Simulation summary

crystal, space group, case, method, remark, result, measured
EuGe2-type CaSi2, -, under biaxial strain of -1.5% in the (11-20) plane, MACE-MPA-0 (machine-learned potential), -, volume per atom 21 A^3/atom, unstrained CaSi2 (P-3m1): volume 22.25 Å³/atom (diffraction)
Na3AsS4, P-421c, "+2.4% biaxial strain in the (100) plane, other dimensions held", MACE-MPA-0 (machine-learned potential), -, E_strain 3.904 meV per atom; mean in-plane stress σ_∥ (positive = tensile) 1.086 GPa, -
Hf3Si3N8, Pm, keeping the Ge3Si3N8 lattice, HSE06@PBE, "doubtful: a control may not isolate what it is meant to, or may not be quite as described", calculated E_g (direct) 2.906 eV, -
sudburyite (PdSb), -, -, PBEsol, -, "density of states within about 0.2 eV of the Fermi energy 0.461 states/eV per atom; mean Fermi velocity ⟨v_F⟩ 7.579 10⁵ m/s; Drude ħω_p (rms average over x, y and z) 6.777 eV; basal-plane Drude plasma energy ħω_p 6.845 eV; c-axis Drude plasma frequency 6.639 eV; ⟨ρλ⟩ (orientational average) 10.15 10⁻¹⁶ Ω m²", -
IrAl2, P4/mmm, +0.5% uniaxial strain along [110], RPBE, -, density of states within about 0.2 eV of the Fermi energy 0.315 states/eV per atom; mean Fermi velocity ⟨v_F⟩ 8.590 10⁵ m/s; E_strain 0.140 meV per atom; σ_uniaxial (tensile > 0) 0.473 GPa, -
Fe2RhCoAl4, P4/mmm, -, PBE, -, electron spin polarization in an energy window around E_F -64.30 %; largest on-site spin moment 0.708 Bohr magnetons, -
Hf5Pt3Si8 (hafnium platinum silicide), Pm, -, PBEsol, -, density of states within about 0.4 eV of the Fermi energy 0.370 states/eV per atom, -
BiAlO3 (bismuth aluminum oxide), R32, -, PBE, -, calculated E_g (direct) 1.226 eV, -
PbSi9, I-4, +5.4% shear strain between [110] and [001], GLLB-SC, -, harmonic average of the effective mass of holes over crystal directions 0.238 m₀, -
PdTaNbTe6 (palladium tantalum niobium telluride), -, 2D sheet, PBE, doubtful, density of states within about 0.2 eV of the Fermi energy 0.250 states/eV per atom, -
LaBiGa2O6 (lanthanum bismuth gallium oxide), I-42m, -, SevenNet-l3i5 (machine-learned potential), -, volume per atom 12 A^3/atom, -
CsCl-type SiRu, Pm-3m, -, PET-MAD-S 1.6 (machine-learned potential), -, aggregate compressional wave velocity V_P 6.795 km s⁻¹; polycrystalline shear wave velocity 3.857 km s⁻¹; θ_D^el 551.9 K, -
Ba2NbSnO6 (barium niobium tin oxide), P4/mmm, -, LAK, -, volume per atom 15 A^3/atom, -
NbMo intermetallic, Cmmm, -, LAK, -, ΔE_f -0.1 eV per atom, -
1T-HfSe2, -, -, optB86b-vdW, -, volume per atom 25 A^3/atom, -
ScYSi2O7, C2, -, PBE0, -, calculated E_g (direct) 7.572 eV, -